Calculated properties

formula, symmetry, system, functional, remark, result, observed
hexagonal antiperovskite Ba3BiN, -, electron carriers, HSE06+SOC, -, highest power factor over relaxation time (300 K) 9.4 ×10¹⁰ W/(m K² s); highest power factor over relaxation time (600 K) 32 ×10¹⁰ W/(m K² s); highest power factor over relaxation time (900 K) 57 ×10¹⁰ W/(m K² s), -
film of orthorhombic Ba5Sb4(100) on cubic SiC2N4(100), -, -, r2SCAN+rVV10, -, work of separation 1.03 J/m²; interface dipole -0.27 eV, -
IrSb2 (iridium antimonide), P21/c, H_i, hybrid DFT (HSE06), further charges may be stable, transition level above valence band (+1/-1) 0.57 eV; transition level below conduction band (+1/-1) 0.19 eV, -
BaAuSb (barium gold antimonide), P63/mmc, -, r2SCAN+rVV10, -, quadrupole coupling size (Au) 566 MHz; highest NQR line (Au) 283 MHz, -
La6Rh2IrTe3 (lanthanum rhodium iridium telluride), C2/m, -, r2SCAN+rVV10, -, field gradient Vzz (Ir) -11.4 ×10²¹ V/m²; field gradient's asymmetry (Ir) 0.08; quadrupole coupling size (Ir) 225 MHz; highest NQR line (Ir) 113 MHz, -
KNaIrCl6 (potassium sodium iridium chloride), P-31c, -, r2SCAN+rVV10, -, "sizes of spin moments (with spin-orbit coupling, Ir) 0.07 μB", -
Mn3Ti3S8 (manganese titanium sulfide), R-3m, -, hybrid DFT (HSE06), -, theoretical band gap 0.8 eV, -
PbCu2O2 (lead copper oxide), C2/c, at the r2SCAN geometry, "G0W0@r2SCAN, plus r2SCAN's shift by spin-orbit coupling", -, theoretical least direct gap 1.54 eV, "band gap 1.7 eV (powder, optical measurement)"
Nb2NiPt9 intermetallic, P4/mmm, -, r2SCAN+SOC, -, magnetic anisotropy constant 0.15 MJ/m³; magnetic anisotropy energy 0.17 meV per magnetic atom, -
Sr2AuIn intermetallic, P4/mmm, 197Au Mössbauer spectroscopy, DFT (r2SCAN), -, quadrupole splitting (Au) -0.44 mm/s; field gradient Vzz (Au) -4.11 ×10²¹ V/m²; field gradient's asymmetry (Au) 0.00, -
Sr2RhAuAl4 intermetallic, Amm2, 197Au Mössbauer spectroscopy, DFT (r2SCAN), -, quadrupole splitting (Au) 2.14 mm/s; field gradient Vzz (Au) 19.4 ×10²¹ V/m²; field gradient's asymmetry (Au) 0.50, -
BaMgO2, Cmcm, "Nd on Ba's site, in the growth that favours it most", r2SCAN with HSE06 band edges, further charges may be stable, formation energy with Fermi level at valence band top (charge +1) -2.86 eV; formation energy with Fermi level at valence band top (charge 0) 1.33 eV, -
Li2Sb (lithium antimonide), P-62c, electron carriers, HSE06+SOC, -, Seebeck coefficient at 300 K (doping 1e+18 per cm³) 2 μV/K; Seebeck coefficient at 300 K (doping 1e+19 per cm³) 2 μV/K, -
NaCl-type SmS, -, 4f states included as valence states, DFT (PBEsol), -, formation energy -2.3 eV/atom, formation enthalpy -103.2 kcal/mol (298 K)
film of cubic Si(111) on monoclinic MgMoO4(110), -, -, r2SCAN+rVV10, -, work of separation 0.81 J/m²; interface dipole 1.33 eV, -
FePd6Al intermetallic, Cmmm, -, r2SCAN+SOC, -, "orbital moments (spins along a, Fe) 0.056 μB; orbital moments (spins along c, Fe) 0.060 μB", -
BaB2Se4, Cccm, B_i, r2SCAN+rVV10 with HSE06 band edges, further charges may be stable, zero phonon line (electron capture at charge 0) 1.35 eV; relaxation energy (electron capture at charge 0) 0.29 eV; mean phonon energy (electron capture at charge 0) 80 meV; emission peak if radiative (electron capture at charge 0) 1.06 eV; emission width at 300 K (electron capture at charge 0) 0.37 eV, -
La4As2O4S5, P1, -, r2SCAN+SOC, -, undoped carriers of each sign (900 K) 2e+15 per cm³, -
PuOs4P12 (plutonium osmium phosphide), Im-3, 189Os Mössbauer spectroscopy, DFT (r2SCAN), -, isomer shift against a source of ¹⁸⁹Ir (Os) -0.05 mm/s; quadrupole coupling (Os) 12.45 mm/s; field gradient Vzz (Os) 17.5 ×10²¹ V/m²; field gradient's asymmetry (Os) 0.08, -
KCdBe2F8 (potassium cadmium beryllium fluoride), C2/m, -, r2SCAN shifted to the HSE06 gap, -, onset of direct absorption at 10 per μm 3.59 eV, -
LiRb5O2Te, No. 123, "Li-on-Rb antisite, Wyckoff position 4i (0, 0.5, 0.26), at the chemical potential limit that most favours the defect", r2SCAN+rVV10 with HSE06 band edges, -, formation energy with Fermi level in mid gap 1.05 eV, -
Ra2PuAmO6, Fm-3m, -, r2SCAN shifted to the HSE06 gap, -, direct absorption at 589 nm 49 per μm, -
Fe5Pt4Au intermetallic, P4/mmm, -, DFT (r2SCAN), -, field gradient Vzz (Au) 0.91 ×10²¹ V/m²; field gradient's asymmetry (Au) 0.00; quadrupole coupling size (Au) 12.1 MHz; highest NQR line (Au) 6.04 MHz, -
Ag3Au2Zn8 intermetallic, R-3m, -, DFT (r2SCAN), -, field gradient Vzz (Au) -9.29 ×10²¹ V/m²; field gradient's asymmetry (Au) 0.00; quadrupole coupling size (Au) 123 MHz; highest NQR line (Au) 61.4 MHz, -
tetragonal Bi2O2Se(112) covered by orthorhombic Ca2GeO4(100), -, -, r2SCAN+rVV10 with HSE06 band edges, -, conduction offset (film less substrate) 2.57 eV, -
WMnAl intermetallic, I4mm, -, DFT (r2SCAN), -, net magnetic moment 0.0 μB/atom, -
Ba2SrZn2 intermetallic, Cmmm, -, DFT (r2SCAN), -, resistivity times mean free path along worst axis 64.4 ×10⁻¹⁶ Ω m², -
Fe4PtAl5 intermetallic, P4/mmm, -, r2SCAN+SOC, -, magnetic anisotropy constant 0.24 MJ/m³; magnetic anisotropy energy 0.047 meV per magnetic atom, -
Mg2RuIr5B2, P4/mbm, -, DFT (r2SCAN), -, field gradient's asymmetry (B) 0.09, -
LaNiAuGe2 (lanthanum nickel gold germanide), I-4m2, -, DFT (r2SCAN), -, field gradient Vzz (La) -0.01 ×10²¹ V/m²; field gradient Vzz (Au) -1.20 ×10²¹ V/m², -
F-43m BN(100) on P-4m2 AlGaAs2(001) [zincblende (100)], -, -, r2SCAN+rVV10 with HSE06 band edges, -, valence offset (film less substrate) -2.34 eV; conduction offset (film less substrate) 1.71 eV, -
Nd2Ti2O5S2, I4/mmm, holes, r2SCAN+SOC, "The undoped crystal's own electrons and holes change the coefficient by 10 μV/K or more up to 10¹⁸ per cm³ at 900 K, and the second set's often at heavier doping and lower temperature too. Those values hang on the gap, and on giving electrons and holes the same relaxation time. r2SCAN usually makes a gap too narrow. In the DFT code and without spin-orbit coupling, HSE06 gives these bands a gap of 2.03 eV", "highest power factor over relaxation time (with a coefficient of at least 100 microvolt per K, 600 K) 15 ×10¹⁰ W/(m K² s)", -